Calculated properties

With PBEsol, we obtain for iron (Fe) (Fm-3m, no. 225) (remark: doubtful) a volume per atom of 10 Å3/atom. As measured, Fe (Fm-3m) has a volume of 11.58 Å³/atom (diffraction).
With PET-OMat-S (machine-learned potential), we obtain for In4NAs3 (Amm2, no. 38) a volume per atom of 26 Å3/atom.
With MACE-MPA-0 (machine-learned potential), we obtain for CaMnBiBr (Pmm2, no. 25) (remark: not the ground state; doubtful: it relaxed to a cell whose proportions differ from the given one's by over 8%) a volume per atom of 30 Å3/atom.
Calculations on vacancy-ordered double perovskite cesium hexachloroplatinate (Fm-3m, no. 225) with PBEsol yield a volume per atom of 30 Å3/atom. In the lab, it shows a volume of 29.35 Å³/atom (diffraction).
With PET-MAD-S 1.6+D3(BJ) (machine-learned potential), we obtain for WMoS2Se2 (Cm) (+0.8% uniaxial strain along [010]) a volume per atom of 19 Å3/atom.
Calculations on In6P5As (C222, no. 21) (under biaxial strain of -2.4% in the (001) plane) with PBE yield a volume per atom of 26 Å3/atom.
With rigid-ion Morse (force field), we obtain for Sn3SiO8 (P2, no. 3) a volume per atom of 11 Å3/atom.
With MACE-MPA-0 (machine-learned potential), we obtain for In2AlGaO6 (R3, no. 146) a volume per atom of 11 Å3/atom.